Simulation summary

- ZrNbCN (#123), under uniaxial strain of -1% in the [001] direction: vdW-DF-cx lowest optical phonon at the zone centre (negative if imaginary) 204.4 cm⁻¹
- VWO5 (#107): PET-MAD-S 1.6 (machine-learned potential) lowest optical phonon at the zone centre (negative if imaginary) -205.6 cm⁻¹
- Fe2PtNi (#156): SevenNet-0 (machine-learned potential) lowest optical phonon at the zone centre (negative if imaginary) 59.79 cm⁻¹
- Ti2Ag (#139): PBEsol lowest optical phonon at the zone centre (negative if imaginary) 131.3 cm⁻¹
- CaMgZn4As4 (P2/m), -3.6% biaxial strain in the (001) plane, other dimensions held: PET-OMAD-S (machine-learned potential) lowest optical phonon at the zone centre (negative if imaginary) 67.31 cm⁻¹
- GaAl2AsSb2 (#156), -2.25% biaxial strain parallel to (0001): LDA lowest optical phonon at the zone centre (negative if imaginary) 44.54 cm⁻¹
- beta-indium(II) selenide: LDA lowest optical phonon at the zone centre (negative if imaginary) 17.22 cm⁻¹
- B2Te5 (#87): r2SCAN+D4 lowest optical phonon at the zone centre (negative if imaginary) 83.11 cm⁻¹
- NbH (I4/mmm), +1.5% biaxial strain in the (001) plane: PBEsol lowest optical phonon at the zone centre (negative if imaginary) -445.1 cm⁻¹
- GaAl2N3 (#156): PBEsol lowest optical phonon at the zone centre (negative if imaginary) 90.87 cm⁻¹, mean electronic relative permittivity 4.965, long-wavelength refractive index (mean over directions) 2.228, birefringence (extraordinary less ordinary index) 0.043 [expt.: GaAl2N3 (alloy, P63mc): refractive index = 2.176 (film, in the basal plane, prism coupling at 632.8 nm)]
- HfO2 (hafnium(IV) oxide) (#137), under uniaxial strain of +1.6% in the [100] direction: r2SCAN lowest optical phonon at the zone centre (negative if imaginary) -67.34 cm⁻¹, mean electronic relative permittivity 4.731, long-wavelength refractive index (mean over directions) 2.175 [expt.: unstrained HfO2 (phase not stated): electronic permittivity = 4 (from refractive index squared), refractive index = 1.95 (infrared)]
- LaGaO3 (Pm-3m): PBEsol lowest optical phonon at the zone centre (negative if imaginary) 67.28 cm⁻¹